{"compound": "titanium(II) chloride (TiCl2)", "space_group": "No. 164", "method": "r²SCAN", "square root of the Fermi-surface average of v_F² [10⁵ m/s]": 3.57, "plasma frequency along the a axis [eV]": 4.32, "plasma frequency for light polarized along b [eV]": 4.32, "plasma frequency along the c axis [eV]": 0.87}
{"compound": "Be3Ni", "space_group": "No. 11", "method": "r2SCAN with the coupling to phonons", "r2SCAN electronic specific heat coefficient γ, including any spin-orbit correction [mJ/(mol K²)]": 3.38}
{"compound": "KUS3", "space_group": "Pnma", "method": "HSE", "calculated minimum vertical gap between the valence and conduction bands [eV]": 1.75, "calculated band gap with SOC [eV]": 1.44}
{"compound": "magnesium aluminium oxide (MgAl2O4)", "space_group": "No. 74", "measured": "MgAl2O4 (spinel, Fd-3m): formation enthalpy -2299.1 kJ/mol (298.15 K, about 15% inversion)", "method": "r2SCANh", "enthalpy of formation [eV/atom]": -3.24}
{"compound": "FeAlB2O6", "space_group": "No. 148", "system": "temperature: 300, grain: 20", "method": "Boltzmann equation in r2SCAN+U", "average frequency-normalised phonon broadening at room temperature from r2SCAN+U Boltzmann transport calculations [%]": 0.78, "proportion of κ_lat due to intermode phonon tunnelling at room temperature (Boltzmann transport, r²SCAN+U) [%]": 1.44}
{"compound": "diantimony trisulfide (Sb2S3)", "space_group": "No. 166", "measured": "Sb2S3 (Pnma): bulk modulus 26.9 GPa (pressure-volume equation of state)", "method": "r2SCAN+rVV10", "incompressibility [GPa]": 37}
{"compound": "InGeSe3", "space_group": "R-3", "method": "TASK", "calculated min. direct gap minus Eg (TASK mGGA) [eV]": 0.44}
{"compound": "Lu3SbTe2", "space_group": "P-3m1", "method": "vdW-DF-cx", "ρ [g/cm^3]": 9.28, "formation energy with respect to competing phases [meV per atom]": 7, "total density of states (TDOS) at EF [per eV per atom]": 0.42}
{"compound": "CuTeSeBr", "space_group": "No. 14", "method": "r2SCAN+rVV10", "incompressibility [GPa]": 22}
{"compound": "BaNb2O6", "space_group": "Amm2", "method": "r²SCAN", "total magnetic moment per atom [Bohr magnetons per atom]": 0.00}
{"compound": "Mn2Ni3Mg8O13", "space_group": "No. 1", "system": "temperature: 300", "method": "HSE", "fractional four-phonon scattering rate Γ4/Γ_tot of heat-carrying phonons at room temperature from the HSE06 Boltzmann transport equation (BTE) [%]": 4.0, "phonon mean free path at which the normalized cumulative κL reaches 0.5 (BTE with HSE06, T = 300 K) [nm]": 76.4}
{"compound": "CoNi3Si8", "space_group": "C2/m", "method": "r²SCAN", "incompressibility [GPa]": 179}
{"compound": "Au4Sc", "space_group": "No. 87", "method": "r²SCAN", "ρ [g/cm^3]": 15.62, "formation energy with respect to competing phases [meV per atom]": -37, "atomisation energy per atom [eV/atom]": 4.13, "total density of states (TDOS) at EF [per eV per atom]": 0.29}
{"compound": "Sc2Se3", "space_group": "Fddd", "system": "temperature: 900, bands: hse06, carriers: electrons, doping: 19", "method": "phonons at Γ and the response to a field (r2SCAN)", "total (electronic + ionic) dielectric constant passed to AMSET": 21.3, "effective polar-mode energy Epo [meV]": 35}
{"compound": "In2HgPtPd2", "space_group": "No. 26", "method": "r²SCAN", "ratio of the two largest principal plasma energies (smaller/larger)": 0.94, "solar-weighted absorptance of a planar surface [%]": 30, "luminous transmittance in daylight (10 nm film) [%]": 48, "plasmonic quality factor −ε1/ε2 at 800 nm": 4.02, "reflectance at 800 nm [%]": 90, "absolute reflectance anisotropy between polarizations at 800 nm [points]": 1}
{"compound": "ScLiGe", "space_group": "No. 189", "method": "r²SCAN", "ρ [g/cm^3]": 3.95, "formation energy with respect to competing phases [meV per atom]": -55, "atomisation energy per atom [eV/atom]": 3.90, "total density of states (TDOS) at EF [per eV per atom]": 0.08}
{"compound": "PbAg4Li2Br8", "space_group": "No. 164", "system": "wavelength: 266, thickness: 1200, diameter: 40, bias: 3, gap: HSE06, bands: semilocal", "method": "HSE06, with r2SCAN's spin-orbit correction", "calculated bandgap of the photodiode absorber [eV]": 2.98}
{"compound": "trifluorosulfonium tetrafluoroborate ((SF3)(BF4))", "space_group": "No. 146", "method": "optB86b-vdW", "ρ [g/cm^3]": 1.94}
{"compound": "CaC2-type yttrium dicarbide", "measured": "volume 13.95 Å³/atom (diffraction)", "method": "rev-vdW-DF2", "cell volume per atom [Å^3/atom]": 13.7}
{"compound": "NiBi2", "space_group": "Fm-3m", "method": "optB88-vdW", "enthalpy of formation [eV/atom]": 0.05}
{"compound": "Cd17Ge2Te17", "space_group": "No. 25", "method": "r2SCAN+rVV10", "ρ [g/cm^3]": 5.74, "formation energy with respect to competing phases [meV per atom]": 43, "atomisation energy per atom [eV/atom]": 2.48}
{"compound": "ordered GeSe0.75S0.25", "space_group": "No. 2", "method": "TASK", "calculated min. direct gap minus Eg (TASK mGGA) [eV]": 0.00}
{"compound": "TaPbBa2O6", "space_group": "No. 148", "method": "DFT-LDA", "enthalpy of formation [eV/atom]": -2.78}
{"compound": "Al4Re4W", "space_group": "No. 139", "system": "(001) facet", "method": "r²SCAN", "γ_surf [J/m²]": 1.84}
{"compound": "La2SbTe", "space_group": "R-3m", "method": "r2SCAN+rVV10, harmonic", "minimum optical phonon frequency at q = 0 (r2SCAN, imaginary given as negative) [1/cm]": 98, "r2SCAN maximum zone-center phonon frequency without the nonanalytic correction [1/cm]": 150, "r2SCAN frequency of the softest cell-doubling mode (imaginary shown as negative) [1/cm]": 55, "frequency of the most unstable phonon mode from r2SCAN (negative, or 0 if all modes are stable) [1/cm]": 0, "maximum phonon frequency (r2SCAN) [1/cm]": 150, "mean phonon wavenumber at the r²SCAN level [1/cm]": 105}
{"compound": "Cu2FeAlO4", "space_group": "P2/c", "method": "r2SCAN+U", "frequency of the highest optical mode at q = 0 neglecting LO–TO splitting [1/cm]": 727, "IR intensity ratio I_max/ΣI [%]": 27, "maximum IR mode intensity [km/mol per formula unit]": 1362, "volume-normalised total infrared band strength [km/mol per Å³]": 59.44, "position of the strongest IR band [1/cm]": 645}
{"compound": "tin(IV) oxide (SnO2)", "space_group": "No. 12", "measured": "SnO2 (P42/mnm): band gap 3.6 eV (n-type)", "method": "HSE", "calculated minimum vertical gap between the valence and conduction bands [eV]": 3.04}
{"compound": "ScGeSbTe4", "space_group": "No. 62", "system": "temperature: 900, bands: hse06, carriers: holes, doping: 19", "method": "derived from AMSET without the carriers' screening of phonons (r2SCAN's bands fitted to HSE06's, with spin-orbit coupling), and from the phonons' Boltzmann equation (r2SCAN)", "peak p-type ZT at 900 K with the lattice thermal conductivity scaled from 300 K": 1.51}
{"compound": "CsBa4SrTa3Nb3O18", "space_group": "Pmm2", "method": "r²SCAN", "total magnetic moment per atom [Bohr magnetons per atom]": 0.00}
{"compound": "SnRhNd", "space_group": "No. 189", "method": "r²SCAN", "Fermi velocity vF [10⁵ m/s]": 2.98}
{"compound": "MoHfN", "space_group": "No. 129", "method": "r²SCAN", "ρ [g/cm^3]": 12.15, "formation energy with respect to competing phases [meV per atom]": 35, "atomisation energy per atom [eV/atom]": 6.87, "total density of states (TDOS) at EF [per eV per atom]": 0.35}
{"compound": "beryllium telluride (BeTe)", "space_group": "No. 216", "system": "temperature: 300", "method": "r²SCAN", "lattice thermal conductivity along the c axis at room temperature (BTE, r2SCAN) [W/mK]": 77.35}